Simulation summary

[r2SCAN+rVV10] CuFeSe2 [No. 115] (remark: not the ground state): V/N = 20.8 Å^3/atom [measured: CuFeSe2 (P-42c): volume 21.12 Å³/atom (diffraction)]
[HSE03] Zr2Co [I4/mcm] (remark: without LO-TO splitting): top zone-centre optical mode = 206 cm⁻¹